[r2SCAN+rVV10] Cs3NaTe4 in Immm: volume = 48.0 Å³ per atom
[optB86b-vdW] ScTeSe4 in No. 12: volume = 25.8 Å³ per atom
[rev-vdW-DF2] 2H-tantalum(IV) sulfide: volume = 19.6 Å³ per atom [measured: volume = 19.18 Å³/atom (diffraction)]
[r2SCAN+rVV10] tin(II) sulfide in No. 11: volume = 24.2 Å³ per atom [measured: SnS (Pnma): volume = 24.54 Å³/atom (diffraction)]
[DFT-PBEsol] Hf3BN2 in No. 63: volume = 11.8 Å³ per atom
[DFT-r2SCAN] Y4AsS3 in No. 139: volume = 22.0 Å³ per atom
[DFT-r2SCAN] ordered La4Sn0.25Si2.75 in No. 81: volume = 29.5 Å³ per atom
[DFT-r2SCAN] molybdenum(IV) sulfide in No. 194: volume = 19.0 Å³ per atom [measured: volume = 17.73 Å³/atom (diffraction)]
[r2SCAN+rVV10] vanadium antimonate in No. 60: volume = 13.1 Å³ per atom
[DFT-r2SCAN] CeSiO in No. 166: volume = 18.6 Å³ per atom
[DFT-r2SCAN] BiPd8 in No. 139: volume = 15.8 Å³ per atom
[DFT-PBEsol] VNb3 in No. 63: volume = 16.4 Å³ per atom
[DFT-r2SCAN] perovskite URbO3: volume = 16.3 Å³ per atom [measured: volume = 16.15 Å³/atom (diffraction)]
[DFT-r2SCAN] CuAlTeS in Cc: volume = 22.4 Å³ per atom
[DFT-r2SCAN] CdLi2O2 in No. 164: volume = 10.1 Å³ per atom
[DFT-r2SCAN] V3C in No. 20: volume = 11.6 Å³ per atom
[r2SCAN+rVV10] foordite (tin niobate): volume = 12.9 Å³ per atom [measured: volume = 12.87 Å³/atom (diffraction)]
[r2SCAN+rVV10] zirconium silicon sulfide in No. 129: volume = 17.0 Å³ per atom [measured: volume = 16.95 Å³/atom (diffraction)]
[DFT-r2SCAN] VCu3Se2S2 in No. 35: volume = 20.6 Å³ per atom
[r2SCAN+rVV10] Ir2CaP2 in No. 154: volume = 17.7 Å³ per atom [measured: volume = 17.74 Å³/atom (diffraction)]
[DFT-r2SCAN] Fe2Mn5 in No. 15: volume = 13.3 Å³ per atom
[DFT-HSE06] Nb3CaO6 in No. 71: volume = 12.1 Å³ per atom
[r2SCAN+rVV10] calcium chromate(VI) in No. 141: volume = 13.4 Å³ per atom [measured: volume = 13.89 Å³/atom (diffraction)]
[DFT-r2SCAN] Mo15Li3Se19 in No. 11: volume = 22.0 Å³ per atom